DFT results

When hexagonal FeCoAs (iron cobalt arsenide) (P-62m, no. 189) (compare: mixture) is calculated with RPBE, the RPBE equilibrium volume is 12.82 Å³/atom, the RPBE formation energy is -0.071 eV/atom and the largest magnetic moment on any atom in GGA-RPBE is 2.40 μB.
We ran RPBE on orthorhombic Y2Zn intermetallic (Pnma, no. 62) (compare: mixture) and found that its RPBE equilibrium volume is 26.98 Å³/atom and its RPBE formation energy is -0.250 eV/atom.
We ran RPBE on hexagonal TaS (tantalum sulfide) (P-6m2, no. 187) (compare: mixture) and found that its RPBE equilibrium volume is 15.74 Å³/atom and its RPBE formation energy is -0.557 eV/atom.
We ran RPBE on NbV3O10 (P21) (compare: mixture) and found that its RPBE equilibrium volume is 16.86 Å³/atom and its RPBE formation energy is -2.311 eV/atom.
We ran RPBE on trigonal Ba5Pa4O15 (barium protactinium oxide) (P-3c1, no. 165) (compare: mixture) and found that its RPBE equilibrium volume is 18.15 Å³/atom and its RPBE formation energy is -3.189 eV/atom.
Experimentally, Co3CdN (Pm-3m) has a volume of 11.34 Å³/atom (diffraction). We ran RPBE on Co3CdN (Pm-3m) (compare: elements) and found that its RPBE equilibrium volume is 11.67 Å³/atom, its RPBE formation energy is 0.125 eV/atom and its largest magnetic moment on any atom in GGA-RPBE is 1.11 μB.
We ran RPBE on LuMg2 (Cmcm) (compare: structure) and found that its RPBE equilibrium volume is 25.82 Å³/atom, its RPBE formation energy is -0.020 eV/atom and its largest magnetic moment on any atom in GGA-RPBE is 0.00 μB.
We ran RPBE on hexagonal SrBeSi (strontium beryllium silicide) (P6_3/mmc, no. 194) (compare: mixture) and found that its RPBE equilibrium volume is 22.17 Å³/atom and its RPBE formation energy is -0.249 eV/atom.